Simulation summary

* trirutile Cr$_{2}$TeO$_{6}$, +1.5% biaxial strain parallel to (001), zero out-of-plane strain: PBE (remark: not the ground state) net magnetic moment μ 0.67 Bohr magnetons per atom
* RbKAl2Br8 in Cmmm: SevenNet-0 (machine-learned potential) mean atomic volume 33.7 Å^3/atom
* Mg$_{2}$CdHg$_{2}$Te$_{5}$ in I$\bar{4}$m2, #119: LDA lowest zone-center optical phonon frequency (negative if imaginary) 21.92 cm^-1
* Zr2SeTe3 in P3m1, -1.2% uniaxial strain along [1-100]: rVV10 lattice parameter along the a axis 3.882 Å, c-axis length 27.53 Å, density 5.909 g/cm^3, nearest-neighbor distance averaged over all atoms 2.874 Å, shortest Zr–X distance (X in the first shell) 2.732 Å, maximum first-shell Zr–neighbour separation r$_{max}$ 2.989 Å
* B27-titanium monoboride, +3% biaxial strain parallel to (100), zero out-of-plane strain: PBE (remark: doubtful) strain energy E$_{s}$ 29.07 meV/atom
* Hg$_{5}$S$_{3}$Se$_{2}$ in R3m, #160: PBE ΔH$_{f}$ -0.15 eV atom⁻¹
* wurtzite indium(III) antimonide, (11$\bar{2}$0) biaxial strain, ε = +0.5%: PBE+D3(BJ) mean atomic volume 35.2 Å^3/atom; vs observed: unstrained InSb (F-43m): volume 33.98 Å³/atom (diffraction)
* B13C2 in R-3m, -1.5% biaxial strain in the (10-10) plane: r2SCAN+rVV10 DOS near E$_{F}$ (about ±0.4 eV) 0.191 states/eV per atom
* cesium lead trichloride (CsPbCl$_{3}$) in Pm$\bar{3}$m, #221, constrained to the CsHgCl$_{3}$ lattice: PET-OMat-S (machine-learned potential) Hill-averaged shear modulus G$_{H}$ 12.73 GPa, polycrystalline Young's modulus (Hill) 35.04 GPa, elastic stiffness coefficient c$_{11}$ 103.8 GPa, elastic stiffness coefficient c$_{12}$ 18.92 GPa, elastic stiffness coefficient c$_{44}$ 3.90 GPa, Poisson's ratio (Voigt–Reuss–Hill average) 0.376; vs observed: unstrained CsPbCl3 (Pm-3m): C44 5.04 GPa (by ultrasound); unstrained CsPbCl3 (cubic perovskite, Pm-3m): shear modulus 5.67 GPa (single crystal, 323 K, isotropic Hill average from single-crystal elastic constants, ultrasonic pulse), Poisson's ratio 0.373 (323 K, Hill average of single-crystal constants, pulse ultrasonic elastic constants)
* CsAg$_{3}$O$_{2}$ in P$\bar{3}$m1, #164, (0001) biaxial strain, ε = +1.6%: PBE strain energy E$_{s}$ 1.382 meV/atom, average in-plane stress (tensile positive) 0.518 GPa
* Fe$_{3}$MnPtNi in P4mm, #99: r²SCAN DOS near E$_{F}$ (about ±0.2 eV) 0.475 states/eV per atom, spin polarization near the Fermi level -14.78 %, largest on-site spin moment 3.103 μ_B
* SrFePbBi in I4/mmm, #139: r²SCAN DOS near E$_{F}$ (about ±0.2 eV) 0.656 states/eV per atom, largest on-site spin moment 2.786 μ_B
* NaNdO$_{2}$ in I4$_{1}$/amd, #141: r²SCAN net magnetic moment μ 0.75 Bohr magnetons per atom
* La$_{4}$MnFe$_{3}$Si$_{4}$ in P$\bar{4}$m2, #115: MACE-MPA-0 (machine-learned potential) lowest zone-center optical phonon frequency (negative if imaginary) 29.05 cm^-1
* Cu$_{2}$FeH$_{6}$ in Fm$\bar{3}$m, #225: PBEsol mean atomic volume 6.0 Å^3/atom
* Tl$_{2}$CdSe$_{2}$O$_{6}$ in R$\bar{3}$m, #166, constrained to the K$_{2}$CdSe$_{2}$O$_{6}$ lattice: PBE directionally averaged hole effective mass (harmonic mean) 1.453 mₑ